With r²SCAN+D3(BJ), we obtain for C<sub>2</sub>I<sub>4</sub>O<sub>2</sub>Pt<sub>2</sub> (#15) (under biaxial strain of -1.5% in the (001) plane) a calculated E<sub>g</sub>^dir of 1.887 eV.
Calculations on CdAg<sub>2</sub>S<sub>2</sub> (#14) with hybrid DFT (HSE06) yield a calculated E<sub>g</sub>^dir of 1.185 eV.
With DFT (LDA), we obtain for WMoTe<sub>4</sub> (#187) a calculated E<sub>g</sub>^dir of 0.886 eV.
Calculations on C<sub>8</sub>H<sub>7</sub>BrO<sub>2</sub> (#2) (under 4 GPa) with GAM yield a calculated E<sub>g</sub>^dir of 2.075 eV.
With HSE06+D3, we obtain for C<sub>4</sub>H<sub>20</sub>B<sub>4</sub>Cl<sub>2</sub>N<sub>2</sub>O<sub>6</sub> (#2) a calculated E<sub>g</sub>^dir of 5.460 eV.
Calculations on C<sub>4</sub>Br<sub>2</sub>F<sub>6</sub>Te (#15) (under 6 GPa) with HSE06+D3 yield a calculated E<sub>g</sub>^dir of 3.211 eV.
Calculations on Al2Ti2O7 (C2/m) with r²SCAN50 yield a calculated E<sub>g</sub>^dir of 8.393 eV.
With PBEsol0, we obtain for GaCdAgTe<sub>2</sub>Se (#9) a calculated E<sub>g</sub>^dir of 1.541 eV.
With DFT (LDA), we obtain for AlGa<sub>3</sub>Se<sub>2</sub>S<sub>2</sub> (#156) (uniaxial [1-100] strain of +2.4%, laterally clamped) a calculated E<sub>g</sub>^dir of 1.181 eV.
With vdW-DF-cx, we obtain for BaGa2In2O7 (R32) a calculated E<sub>g</sub>^dir of 1.640 eV.
Calculations on N (nitrogen) (#194) with r²SCAN+D3(BJ) yield a calculated E<sub>g</sub>^dir of 7.472 eV. Measurements on N2 (Pa-3) find an optical gap of 8.5 eV (film, 6 K, VUV absorption).
Calculations on Mg<sub>2</sub>Pb<sub>2</sub>SSe<sub>3</sub> (#99) (under biaxial strain of +3% in the (110) plane) with hybrid DFT (HSE06) yield a calculated E<sub>g</sub>^dir of 1.682 eV, an E<sub>strained</sub> − E<sub>unstrained</sub> of 12.36 meV/atom and a half-trace of the in-plane stress tensor (compression negative) of 2.317 GPa.
Calculations on BiSr<sub>2</sub>SbO<sub>4</sub>BrCl (#6) (under 2 GPa) with HSE12s yield a calculated E<sub>g</sub>^dir of 4.830 eV.
Calculations on GaSbSe (#8) with DFT (LDA) yield a calculated E<sub>g</sub>^dir of 1.222 eV.
Calculations on Mg2TiO4 (Imma) (at 8 GPa) with hybrid DFT (HSE06) yield a calculated E<sub>g</sub>^dir of 5.226 eV.
Calculations on K2Sn2O5 (C2/m) with B3LYP yield a calculated E<sub>g</sub>^dir of 3.193 eV and a median ħω of optical transitions of 10.53 eV.
Calculations on LiAs<sub>3</sub>O<sub>8</sub> (#12) ((001) biaxial strain, ε<sub>∥</sub> = +3%, ε<sub>⊥</sub> = 0) with GW (G0W0@HSE06) yield a calculated E<sub>g</sub>^dir of 4.119 eV.
Calculations on SnCaBaO<sub>4</sub> (#36) with DFT (r2SCAN) yield a calculated E<sub>g</sub>^dir of 3.463 eV.
With hybrid DFT (HSE06), we obtain for Zn<sub>2</sub>Cd<sub>3</sub>MgSe<sub>6</sub> (#8) (under biaxial strain of -0.5% in the (001) plane) a calculated E<sub>g</sub>^dir of 1.973 eV.
Calculations on B7As3Sb4 (R3) with mTASK (remark: doubtful: the k-points may have missed a band edge, or a crossing of bands) yield a calculated E<sub>g</sub>^dir of 2.616 eV.
Calculations on CSe<sub>2</sub> (carbon diselenide) (#136) with B1WC yield a calculated E<sub>g</sub>^dir of 3.429 eV.
Calculations on Zr<sub>2</sub>S<sub>3</sub>Se (#6) with HSE06+D3(BJ) yield a calculated E<sub>g</sub>^dir of 1.688 eV.
With HISS, we obtain for Ba2Sc3GaO8 (P3) a calculated E<sub>g</sub>^dir of 5.643 eV.
With rev-vdW-DF2, we obtain for ZrTi<sub>4</sub>S<sub>10</sub> (#164) (fixed Ti<sub>4</sub>ZrSe<sub>10</sub> cell) a calculated E<sub>g</sub>^dir of 0.511 eV.